Crystal, Symmetry, System, Theory, Remark, Result, lab value
WMoSi4, P2, "P substituting for Si (site 8 of 8), 4.17% P", r²SCAN, -, lattice constant a 4.583 Å; lattice constant b 7.938 Å; lattice constant c 6.604 Å; mean distance from the doped site to its 10 nearest neighbours 2.614 Å; change in volume per atom 0.089 %, -
monoclinic InGaO₃, -, -, GGA-PBE, doubtful: it includes the strain energy of another functional's geometry, formation energy -1.71 eV/atom, -
NbWS₄, -, sheet, GGA-PBE, -, lattice constant a 3.275 Å; lattice constant b 5.683 Å; mean distance to the nearest neighbour 2.431 Å; height between the outermost atoms 3.135 Å; mean distance from Nb to its 6 nearest neighbours 2.467 Å, -
monoclinic Cd₃Se₂Te, P2₁, "Sb-for-Se substitution (site 1 of 2), 1-in-8 replacement", GGA-PBEsol, -, substitution energy 2.03 eV, -
rutile-type tungsten(IV) oxide, -, -, GGA-PBEsol, -, volume 10.9 Å³/atom, WO2 (P21/c): volume = 11.09 Å³/atom (diffraction)
PdNb2S6, -, sheet, GGA-PBE, -, lattice constant a 3.277 Å; lattice constant b 18.25 Å; mean distance to the nearest neighbour 2.416 Å; height between the outermost atoms 3.667 Å; mean distance from Nb to its 7 nearest neighbours 2.514 Å, -
Cu₂Al₃, -, "(010) film, slab thickness ca. 9 Å, Miller indices {331} in the underlying cubic lattice, In substitution at the outermost Al positions", RPBE, -, theoretical band gap 0.00 eV, -
rutile tin(IV) oxide(100) surface, P4₂/mnm, film thickness 14.5 Å, CHGNet 0.3.0 (machine-learned potential), -, surface energy 0.94 J/m2, -